In experiments on Cd1 Te2 (Pa-3), the band gap is 1.08 eV (film, indirect gap). Within DFT-HSE06, Cd1 Te2 (No. 205) is found to have a calculated Eg of 1.1 eV.

Mo2 O11 P2 (No. 42) (temperature: 300) was studied in r²SCAN+U, where its r2SCAN+U BTE mean phonon thermal conductivity at 300 K neglecting phonon-isotope scattering equals 2.01 W m-1 K-1, its Γ_4ph/Γ_total of heat-carrying phonons at 300 K (r2SCAN+U, BTE) equals 27.6 % and its r2SCAN+U BTE phonon MFP at 50% thermal conductivity accumulation at 300 K equals 2.3 nm.